First-principles data

Fe4GeSi3 [R3] was studied in PET-OMat-S (machine-learned potential), where its G_H equals 122.7 GPa, its Hill-averaged Young's modulus equals 304.8 GPa, its elastic stiffness constant C11 equals 363.3 GPa, its elastic stiffness constant C12 equals 114.9 GPa, its elastic stiffness constant C13 equals 108.5 GPa and its elastic stiffness constant C33 equals 379.4 GPa.
Within RPBE, MnRuO3 (manganese ruthenium oxide) [R3c, #161] ((0001) in-plane biaxial strain of -2%) is found to have a magnetization M of 0.60 μB/atom.
W2Se3S [Cm, #8] was studied in r²SCAN+D3(BJ), where its atomic volume equals 20.0 Å3/atom.
Within DFT-PBEsol, BaSe3 [P-421m] (+1.5% biaxial strain in the (001) plane) is found to have a theoretical minimum direct band gap of 1.025 eV. When unstrained BaSe3 (P-421m) is measured, the smallest direct gap is 1.7 eV (powder, optical absorption edge).
Within DFT-PBEsol, ZrTaAlC [P-3m1] is found to have an atomic volume of 15.5 Å3/atom.
Within MACE-MPA-0 (machine-learned potential), NbCrPb [P-62m] (remark: doubtful: it relaxed to a cell whose proportions differ from the given one's by over 8%) is found to have a frequency of the lowest Γ-point optical mode (negative values denote imaginary frequencies) of -31.50 cm-1.
AlB2N3 [Imm2, #44] was studied in WC, where its direction-averaged hole mass m_h (harmonic mean) equals 0.766 m0.
YScN2 (yttrium scandium nitride) [P3m1, #156] was studied in MACE-MPA-0 (machine-learned potential) (remark: without LO-TO splitting), where its highest-frequency Γ mode without LO–TO splitting equals 603 cm-1.
VNbN2 [P-6m2] (+3% biaxial strain in the (11-20) plane) was studied in DFT-PBE, where its lattice parameter a equals 2.947 Å, its length of lattice vector c equals 5.522 Å, its ρ_calc equals 7.041 g/cm³, its mean nearest-neighbour distance equals 2.137 Å, its minimum first-shell coordination distance d_min of N equals 2.111 Å and its distance from nitrogen to the furthest atom in its first coordination sphere equals 2.245 Å.
Within DFT-PBE, AuAgSc2 intermetallic [Fm-3m, #225] is found to have an atomic volume of 20.0 Å3/atom.
Within GFN1-xTB (tight binding), Nb [Fm-3m] is found to have an atomic volume of 19.2 Å3/atom. When Nb (Im-3m) is measured, the volume is 18.56 Å³/atom (diffraction).
Fe2NiNO [I4mm, #107] ((100) in-plane biaxial strain of -1.6%) was studied in SevenNet-0 (machine-learned potential), where its total energy per atom referenced to zero strain equals 9.831 meV per atom and its direction-averaged in-plane stress σ_ip (positive for tension) equals -10.23 GPa.